First-principles data

Crystal, Symmetry, System, Method, Remark, Result, expt.
Hf3NbAl2, P-3m1, "(11-20) surface, 9.5 Å film", HSE06, -, electronic density of states near the Fermi level (within about 0.2 eV) 0.535 states/eV per atom, -
orthorhombic Pt3 Sn2, Pnma, -, PBEsol, without LO-TO splitting, highest optical phonon frequency at Γ 224 cm-1, -
rhombohedral SrZnO2 (strontium zinc oxide), R-3m, "(11-20) facet, 3.8 Å slab", PBEsol, -, calculated bandgap 3.00 eV, "SrZnO2 (Pnma): band gap 3.95 eV (nanostructure, optical absorption edge)"
orthorhombic HfB (hafnium monoboride), Cmcm, -, optB88-vdW, doubtful: it includes the strain energy of another functional's geometry, ΔEf -0.74 eV atom⁻¹, HfB (phase not stated): formation enthalpy -47 kcal/mol (298 K)
orthorhombic Au1 Co4 Na3 O8, Imm2, -, PBEsol, -, CBM effective mass 0.91 m_e, -
triclinic Ba1 Cu2 Sb2 Se6, P-1, -, HISS, -, calculated Eg^dir 1.663 eV, -
tetragonal Ni2 Rh1 Sc3, P4/mmm, -, r2SCAN, -, calculated bandgap 0.00 eV, -
tetragonal Al5 Co1 Cu3 Ni1, P4mm, "(110) facet, 8.2 Å slab", HSE06, -, net magnetization 0.13 μB/atom, -
monoclinic C2 Sc2 V1, C2/c, "(110) facet, 9.1 Å slab", HSE06, -, electronic density of states near the Fermi level (within about 0.2 eV) 0.457 states/eV per atom, -
orthorhombic Ba5 S3 Se1 Te1, Imm2, -, PBEsol, -, enthalpy of mixing ΔH_mix from the Immm end members Ba5Se4Te and Ba5S4Te 5.888 meV/atom; direction-averaged hole mass mh (harmonic mean) 0.542 m_e, -
tetragonal Al2 Ru3 Ti1, P4/mmm, "neutral antisite Al on the Ru sublattice (next to 8 Al), 24-atom host supercell", optB88-vdW, -, electronic density of states near the Fermi level (within about 0.4 eV) 0.420 states/eV per atom, -
hexagonal Cu1 In1 Sc1, P6_3/mmc, -, r2SCAN+SOC, -, electronic density of states near the Fermi level (within about 0.4 eV) 0.650 states/eV per atom, -